With r²SCAN+rVV10, we obtain for SbAsTe2I2 (C2/m) a calculated density of 5.78 g cm⁻³, a ΔE vs. competing phases of 5 meV atom⁻¹ and an E_coh per atom of 2.49 eV/atom.
With PBE, we obtain for WOs₈Pd (Amm2) a V/N of 14 Å³ per atom.
Calculations on OsSbS (P21/c) with vdW-DF3-opt2 yield a V/N of 19 Å³ per atom.
With r²SCAN, we obtain for Y₂Co₃Zn₁₄ (R-3m) a calculated density of 7.47 g cm⁻³, a ΔE vs. competing phases of 14 meV atom⁻¹, an E_coh per atom of 2.51 eV/atom and an electronic density of states at the Fermi level N(EF) of 0.42 per eV per atom.
Calculations on Zr₂CN (R-3m) with r²SCAN yield an enthalpy of formation of -1.5 eV/atom.
Calculations on CoFeF₆ (P2/c) with r²SCAN+U yield a largest site-resolved magnetic moment of 4.07 μ_B, a magnetization of 0.00 T and a magnetic energy difference ΔE = E_other − EFM (lowest-energy other order) of -155 meV per magnetic atom.
With r²SCAN+rVV10, we obtain for potassium hexachloroniobate(V) (KNbCl₆) (P-6c2) a calculated density of 2.37 g cm⁻³ and an E_coh per atom of 3.70 eV/atom.
With r²SCAN, we obtain for HfRuGe (P-62m) a calculated density of 12.04 g cm⁻³, a ΔE vs. competing phases of 20 meV atom⁻¹, an E_coh per atom of 6.31 eV/atom and an electronic density of states at the Fermi level N(EF) of 0.36 per eV per atom.
Calculations on Ag5CuPt2O8 (C2/m) (transition: Néel) with r²SCAN linear response yield a magnon band width W_mag (linear-response method) of 238 meV.
With r²SCAN, we obtain for SrEuRu₄P₄ (P4/mmm) a bulk elastic modulus of 95 GPa.
With PBE, we obtain for K3Ag3As2 (R-3m) an enthalpy of formation of -0.4 eV/atom.
With r²SCAN, we obtain for TmMn₆GaGe₅ (Cmm2) an enthalpy of formation of -0.3 eV/atom.
Calculations on Hf₃B₄C (P6₃/mmc) with r²SCAN yield a V/N of 11 Å³ per atom.
With PBE, we obtain for Sc₂FeCo₃ (R-3m) a calculated density of 6.44 g cm⁻³, an E_coh per atom of 5.05 eV/atom and an electronic density of states at the Fermi level N(EF) of 0.87 per eV per atom.
With r²SCAN+U, we obtain for perovskite strontium ferrate(IV) a net spin moment of 0.8 μB per atom. When SrFeO3 (Pm-3m) is measured, the saturation moment per atom is 0.7 μB (in a saturating field, 4 K, pulsed-field magnetization along [111]).
Calculations on GaNbO4 (I41md) with DD-r²SCANH with spin-orbit coupling yield an excess of the smallest direct bandgap over the fundamental bandgap at the DD-r2SCANH level of 0.00 eV.
Calculations on BaSr3CaO5 (I4mm) with HSE06 yield a calculated minimum direct energy gap of 3.96 eV.
Calculations on rubidium tetrachloroferrate(III) (RbFeCl₄) (P2₁) with r²SCAN+U+rVV10 fit to orders yield a paramagnetic Curie temperature θp by total-energy mapping of magnetic orders of -10 K.
Calculations on Sr₂Mg(BO₃)₂ (C2/m) with r²SCAN yield a calculated electronic band gap of 5.5 eV. In experiments on it, the optical gap is 7.21 eV (single crystal, UV cut-off edge in transmission).
With r²SCAN, we obtain for SrPt₂ (P6₃/mmc) a V/N of 20 Å³ per atom.
With r²SCAN, we obtain for magnesium nitride chloride (Mg₂NCl) (P4/nmm) an enthalpy of formation of -1.2 eV/atom.
With LDA, we obtain for ScNbN₂ (P6₃/mmc) a calculated electronic band gap of 0.0 eV.
Calculations on Y3Co7Ni2 (R3m) with r²SCAN yield an enthalpy of formation of -0.1 eV/atom.
Calculations on NaLiThTeO6 (P21) with r²SCAN yield a calculated density of 6.53 g cm⁻³ and an E_coh per atom of 5.14 eV/atom.